C10H6Ag2N10O6 in C2/c, No. 15 by hybrid DFT (HSE06) -> theoretical lowest direct bandgap 1.98 eV, theoretical electronic band gap Eg with SOC included 1.94 eV
NaGe3P3 in Pmc2_1, No. 26 by hybrid DFT (HSE06) -> theoretical lowest direct bandgap 2.07 eV, theoretical electronic band gap Eg with SOC included 1.80 eV; vs measured: band gap = 2.06 eV (powder, diffuse reflectance)
SrNpO2(SeO3)2 in P-1 by r²SCAN+U -> theoretical lowest direct bandgap 1.89 eV, theoretical electronic band gap Eg with SOC included 1.61 eV
NaTl2RuF6 in Fm-3m, No. 225 by hybrid DFT (HSE06) -> theoretical lowest direct bandgap 2.72 eV
C4H2O3 in P2_12_12_1, No. 19 by r²SCAN+rVV10 -> theoretical lowest direct bandgap 3.07 eV
LaBiOSe2 in P4/nmm, No. 129 by GW (G0W0@r²SCAN) -> theoretical lowest direct bandgap 1.18 eV, Z_VBM 0.76, QP renormalization factor Z_CBM 0.77, theoretical electronic band gap Eg with SOC included 0.64 eV, theoretical smallest same-k valence-to-conduction gap with SOC 0.64 eV
C13H8BrNO3S in P-1 by hybrid DFT (HSE06) -> theoretical lowest direct bandgap 2.62 eV, theoretical electronic band gap Eg with SOC included 2.59 eV
LaFeN3 in P-1, No. 2 by hybrid DFT (HSE06) -> theoretical lowest direct bandgap 0.83 eV
Co2Se2ICl in Pmm2 by hybrid DFT (HSE06) -> theoretical lowest direct bandgap 0.49 eV
TlOsO3 in R-3, No. 148 by hybrid DFT (HSE06) -> theoretical lowest direct bandgap 2.04 eV
CeNi2F8 in C2/m by hybrid DFT (HSE06) -> theoretical lowest direct bandgap 2.02 eV
Na3Y2PuTe6 in C2/m, No. 12 by hybrid DFT (HSE06) -> theoretical lowest direct bandgap 1.98 eV
BaGa2UCl8 in Pmmm, No. 47 by hybrid DFT (HSE06) -> theoretical lowest direct bandgap 2.07 eV
ZnNiP2O7 in P-1 by hybrid DFT (HSE06) -> theoretical lowest direct bandgap 5.56 eV
LiTlIn2I4 in P2/m, No. 10 by hybrid DFT (HSE06) -> theoretical lowest direct bandgap 1.75 eV, theoretical electronic band gap Eg with SOC included 1.44 eV, theoretical smallest same-k valence-to-conduction gap with SOC 1.58 eV
Ag3BO3 in R-3c by hybrid DFT (HSE06) -> theoretical lowest direct bandgap 2.35 eV, theoretical electronic band gap Eg with SOC included 2.21 eV